| crystal | space group | case | measured | functional | remark | result |
|---|---|---|---|---|---|---|
| tantalum monoboride | #225 | - | - | PET-OMAD-S (machine-learned potential) | - | longitudinal speed of sound in a polycrystal 5.942 km/s; transverse speed of sound in a polycrystal 3.590 km/s; elastic Debye temperature 517.2 K |
| Ta2Zn2C | #166 | lattice fixed to that of Ta2Au2C | - | SevenNet-l3i5 (machine-learned potential) | - | elastic constant C44 14.62 GPa; Poisson's ratio (Hill average) 0.350; longitudinal speed of sound in a polycrystal 3.403 km/s; transverse speed of sound in a polycrystal 1.635 km/s; elastic Debye temperature 218.1 K |
| SiSb4Se7 | P-3m1 | - | - | BEEF-vdW | - | shear modulus (Hill average) 12.49 GPa; Young's modulus (Hill average) 30.34 GPa; elastic constant C11 73.16 GPa; elastic constant C12 17.85 GPa; elastic constant C13 6.04 GPa |
| PtNi2Cu3 | Amm2 | - | - | PET-OMat-S (machine-learned potential) | - | volume 12.2 Å³/atom |
| Hf5C4N | #71 | - | - | MACE-MPA-0 (machine-learned potential) | without LO-TO splitting | highest zone-center phonon 639 cm-1 |
| epsilon-Au3In | - | biaxial ε∥ = +1.5%, (001) plane | - | MACE-MPA-0 (machine-learned potential) | - | energy relative to the unstrained cell 1.705 meV/atom; mean in-plane stress, positive in tension 0.935 GPa |
| AlPd6Te | #123 | lattice fixed to that of ScPd6Te | - | HSE06 hybrid DFT | - | bulk modulus 127 GPa |
| Sn3Si3N8 | #6 | - | - | r2SCAN meta-GGA | - | volume 13.3 Å³/atom |
| BaSF | C2/m | - | - | DFT (PBEsol) | - | elastic Debye temperature 263.1 K |
| CH4N2S | P21/c | - | a = 4.237, b = 7.145, c = 13.009 Å (300 K, synchrotron X-ray powder diffraction, on the paper's own axes) | HSE06+D3 | doubtful: two programs disagree under rVV10 | lattice constant a 4.120 Å |
| Au7Pb | Fm-3m | - | - | HSE06 hybrid DFT | - | volume 18.8 Å³/atom |
| V3B4 | #71 | - | volume = 8.52 Å³/atom (diffraction) | r2SCAN meta-GGA | - | volume 8.5 Å³/atom |
| LaDyNi4Ga2 | #187 | - | - | r2SCAN meta-GGA | - | volume 17.2 Å³/atom |
| krypton | #225 | under 4.5 GPa pressure | Kr (solid, Fm-3m): exciton binding energy = 1.53 eV (depends on the exciton model applied); Kr (solid, Fm-3m) at ambient pressure: refractive index = 1.367 (at 589 nm, 67 K) | HSE06+BSE | - | binding energy of the lowest direct exciton 0.933 eV; energy of the lowest bright exciton 8.129 eV; refractive index at 589 nm with excitons 1.699 |
| SnHg3S4 | #215 | biaxial ε∥ = -1%, (001) plane | - | v2-sregTM | - | calculated band gap 0.48 eV |
| ScSb3Se4Te2 | - | two-dimensional crystal | - | r2SCAN meta-GGA | - | calculated band gap 1.09 eV |
| anti-NiAs-type niobium mononitride | - | strained +3.38% in shear between [0001] and [1-100] | - | HSE06 hybrid DFT | - | density of states within about 0.2 eV of the Fermi level 0.139 states/eV per atom; energy relative to the unstrained cell 8.835 meV/atom; shear stress 7.959 GPa |
| NO2 | P-1 | at 4.5 GPa | - | HSE06+BSE | - | binding energy of the lowest direct exciton 3.095 eV |
| Ag4Zn2TiGeS8 | #5 | - | - | SevenNet-0 (machine-learned potential) | - | bulk modulus 51 GPa |
| Ga2AlNSb2 | #156 | - | - | TPSS | doubtful: it includes the strain energy of another functional's geometry | formation energy 0.16 eV/atom |
| Ir4CuAl3 | #47 | - | - | r2SCAN meta-GGA | - | density of states within about 0.2 eV of the Fermi level 0.363 states/eV per atom; shear modulus (Hill average) 121.2 GPa; Young's modulus (Hill average) 313.5 GPa; Poisson's ratio (Hill average) 0.293; longitudinal speed of sound in a polycrystal 5.380 km/s; transverse speed of sound in a polycrystal 2.911 km/s |
| AuAg4NiSn2 | #38 | - | - | EV93 | - | density of states within about 0.2 eV of the Fermi level 0.389 states/eV per atom |
| UPd2Si2 | #139 | - | - | DFT-LDA | - | formation energy -0.60 eV/atom |
| VIrSi | P-62m | - | - | PBEsol+SOC | - | calculated band gap 0.00 eV |